Calculated properties

Ca2La4Ge2ON [No. 139] by DFT-PBEsol (remark: without LO-TO splitting) => top optical phonon 400 cm-1
L11 PtCu [R-3m], at 6 GPa by MEAM (force field) (remark: without LO-TO splitting) => top optical phonon 190 cm-1
ordered CuGaS0.5Se1.5 [No. 5] by DFT-PBEsol (remark: without LO-TO splitting) => top optical phonon 322 cm-1
PtTiNb2S8 [P3m1], +2.4% biaxial strain in the (0001) plane, other dimensions held by rVV10 (remark: without LO-TO splitting) => top optical phonon 354 cm-1
ScNbSe4 [No. 12] by MACE-MPA-0 (machine-learned potential) (remark: without LO-TO splitting) => top optical phonon 281 cm-1
Cd3STe2 [Imm2] by DFT-r2SCAN (remark: without LO-TO splitting) => top optical phonon 261 cm-1
GaSb3STe5 [No. 160] by r²SCAN+rVV10 (remark: without LO-TO splitting) => top optical phonon 220 cm-1
GeAsSe [Pnna], +2.25% uniaxial strain along [010], other dimensions held by r²SCAN+D3(BJ) (remark: without LO-TO splitting) => top optical phonon 319 cm-1
LaZrPd2Sb2 [No. 164] by MACE-MPA-0 (machine-learned potential) (remark: without LO-TO splitting) => top optical phonon 175 cm-1
FePt2In [No. 123] by SOGGA (remark: not the ground state; without LO-TO splitting) => top optical phonon 250 cm-1
Al3As2Sb [No. 119], biaxial ε∥ = +0.75%, (110) plane by DFT-r2SCAN (remark: without LO-TO splitting) => top optical phonon 373 cm-1
LaRhP [I41md], -2.4% uniaxial strain along [110], other dimensions held by DFT-r2SCAN (remark: without LO-TO splitting) => top optical phonon 333 cm-1
zircon-type ScVO4 [I41/amd] by PET-OMAD-S (machine-learned potential) (remark: without LO-TO splitting) => top optical phonon 912 cm-1; vs experimental value: highest zone-centre phonon 914.2 cm⁻¹ (powder, Raman)
V2MoCr [F-43m], +1.5% biaxial strain in the (001) plane by PET-OMat-S (machine-learned potential) (remark: without LO-TO splitting) => top optical phonon 295 cm-1
CaAg2Se2 [No. 164] by DFT-PBEsol (remark: without LO-TO splitting) => top optical phonon 190 cm-1
LiNbOsSn [F-43m] by MACE-MPA-0+D3(BJ) (machine-learned potential) (remark: without LO-TO splitting) => top optical phonon 408 cm-1
Mo2PtNi [No. 47] by DFT (LDA) (remark: without LO-TO splitting) => top optical phonon 267 cm-1
molybdenum monocarbide [No. 63] by vdW-DF2 (remark: without LO-TO splitting) => top optical phonon 479 cm-1
ordered Mg0.25Cd0.75Se [No. 215] by PET-OMAD-S (machine-learned potential) (remark: without LO-TO splitting) => top optical phonon 270 cm-1
NbIr7 [No. 225] by MACE-MPA-0 (machine-learned potential) (remark: without LO-TO splitting) => top optical phonon 181 cm-1
ZnAl2SeS3 [Cm] by DFT-r2SCAN (remark: without LO-TO splitting) => top optical phonon 466 cm-1
TaIr2Ga [No. 139] by DFT-PBEsol (remark: without LO-TO splitting) => top optical phonon 206 cm-1
ordered Cd0.5Hg0.5Se [No. 160] by DFT (LDA) (remark: without LO-TO splitting) => top optical phonon 204 cm-1
Pt3Ag2Cu [No. 164], -2% strain applied along the [11-20] axis by DFT-PBEsol (remark: without LO-TO splitting) => top optical phonon 242 cm-1
La4Cu3Ge [No. 25], biaxial ε∥ = +1.6%, (001) plane by PET-MAD-S 1.6 (machine-learned potential) (remark: without LO-TO splitting) => top optical phonon 168 cm-1
Cd4SnSe5 [No. 139], +1% strain applied along the [110] axis by DFT-PBEsol (remark: without LO-TO splitting) => top optical phonon 165 cm-1
CdGaAlSSe3 [No. 1] by DFT-PBEsol (remark: without LO-TO splitting) => top optical phonon 412 cm-1
AgAuAl2O4 [P-6m2], at 5 GPa by DFT-r2SCAN (remark: without LO-TO splitting) => top optical phonon 823 cm-1
In6As5N [No. 157] by BEEF-vdW (remark: without LO-TO splitting) => top optical phonon 440 cm-1
Ag2ZnSiS4 [Pc] by DFT-r2SCAN (remark: without LO-TO splitting) => top optical phonon 516 cm-1
Ti2NbN3 [No. 139] by PET-OMAD-S (machine-learned potential) (remark: without LO-TO splitting) => top optical phonon 593 cm-1
KZnCl3 [No. 36] by rVV10 (remark: without LO-TO splitting) => top optical phonon 317 cm-1